Calculated properties

CdHg2Te3 (space group No. 44), biaxially strained by -1% in the (010) plane / PET-OMat-S (machine-learned potential) / strain energy: 1.297 meV/atom / direction-averaged in-plane stress σ_ip (positive for tension): -0.585 GPa
Co (cobalt) (space group No. 225) / DFT-LDA / V/N: 10.2 Å^3/atom; vs experiment: volume 11.13 Å³/atom (diffraction)
ordered Zn0.25Cd0.75Se (space group No. 121), uniaxially strained by -0.8% along [110] / CHGNet 0.3.0+D3(BJ) (machine-learned potential) / V/N: 25.0 Å^3/atom
wurtzite AlAs (space group P63mc), +1.5% shear strain between [0001] and [11-20] / DFT-LDA (remark: without LO-TO splitting) / highest optical phonon frequency at Γ: 363 cm-1; vs experiment: unstrained AlAs (zinc blende, F-43m): highest zone-centre phonon 363 cm⁻¹ (Raman)
AgCuO (space group No. 67) / WC / calculated E_g (direct): 0.305 eV
FePtNi6 (space group Pmm2), +1% biaxial strain in the (001) plane / DFT (PBEsol) / D(E) averaged from about 0.2 eV below to about 0.2 eV above E_F: 1.281 states/eV per atom / spin polarization P close to the Fermi level: -69.56 % / maximum spin magnetic moment on a single atom: 2.871 μ_B / strain energy: 2.516 meV/atom / direction-averaged in-plane stress σ_ip (positive for tension): 3.512 GPa
A15 Mo3Ga (space group Pm-3n) / DFT-LDA / D(E) averaged from about 0.2 eV below to about 0.2 eV above E_F: 0.435 states/eV per atom
FeCo6Pt (space group No. 123), biaxially strained by +0.75% in the (110) plane / DFT (PBEsol) / D(E) averaged from about 0.2 eV below to about 0.2 eV above E_F: 1.155 states/eV per atom / spin polarization P close to the Fermi level: -65.15 % / maximum spin magnetic moment on a single atom: 2.560 μ_B / strain energy: 1.653 meV/atom / direction-averaged in-plane stress σ_ip (positive for tension): 3.350 GPa
BaSrHf2O6 (space group No. 123) / DFT (PBE) / V/N: 14.7 Å^3/atom
GaAlBi2 (space group P-4m2), +1.5% shear strain between [100] and [001] / SevenNet-0 (machine-learned potential) / lowest q = 0 optical phonon frequency ν_opt (minus sign if imaginary): 47.14 cm-1
Zr2MoRu3Si3 (space group No. 38), biaxially strained by +1.5% in the (001) plane / AM05 / calculated band-gap energy: 0.00 eV
B3 magnesium selenide / DFT (PBE) / bulk modulus B: 45 GPa; vs experiment: MgSe (Fm-3m): bulk modulus 62.8 GPa (powder, energy-dispersive X-ray diffraction under pressure)